Q: What does r²SCAN+rVV10 give for Ge3Si3C4 (R3m, No. 160) (under 4 GPa pressure)?
A: The a is 2.890 angstrom, the cell parameter along the c axis is 51.84 angstrom, the D_calc is 4.652 g/cm³, the mean nearest-neighbour distance is 1.962 angstrom, the smallest first-neighbour distance of carbon is 1.739 angstrom and the longest C bond length in the first coordination shell is 1.966 angstrom.

Q: What does r²SCAN give for intermetallic Nb2VNi (Ama2, No. 40)?
A: The a is 4.985 angstrom, the b lattice parameter is 6.961 angstrom, the cell parameter along the c axis is 6.936 angstrom, the D_calc is 8.153 g/cm³, the mean nearest-neighbour distance is 2.521 angstrom and the smallest first-neighbour distance of vanadium is 2.441 angstrom.

Task: estimate the GGA-PBEsol result for Mn3Si (Pm-3n).
Answer: a 4.395 angstrom, D_calc 7.548 g/cm³, mean nearest-neighbour distance 2.262 angstrom, smallest first-neighbour distance of manganese 2.197 angstrom and longest Mn bond length in the first coordination shell 2.691 angstrom
Experiment gives Mn3Si (low temperature form, Fm-3m) a density of 6.71 g/cm³ (pycnometry).

Q: What does r²SCAN give for intermetallic YZnSn2 (P4/nmm, No. 129)?
A: The a is 4.337 angstrom, the cell parameter along the c axis is 9.893 angstrom, the D_calc is 6.992 g/cm³ and the mean nearest-neighbour distance is 2.948 angstrom.

Q: What does r²SCAN give for PdNi2Co3FeMn (P-1, No. 2)?
A: The a is 5.087 angstrom, the b lattice parameter is 5.093 angstrom, the cell parameter along the c axis is 5.093 angstrom, the D_calc is 8.918 g/cm³ and the mean nearest-neighbour distance is 2.544 angstrom.

Task: estimate the r²SCAN result for TaNi3 (Pmmn) (-0.5% biaxial strain in the (001) plane).
Answer: a 4.190 angstrom, b lattice parameter 5.038 angstrom, cell parameter along the c axis 4.529 angstrom, D_calc 12.40 g/cm³, mean nearest-neighbour distance 2.503 angstrom and smallest first-neighbour distance of tantalum 2.523 angstrom
In the lab, TaNi3 (Pmmn) shows a = 4.25, b = 5.114, c = 4.542 Å (diffraction, on the paper's own axes).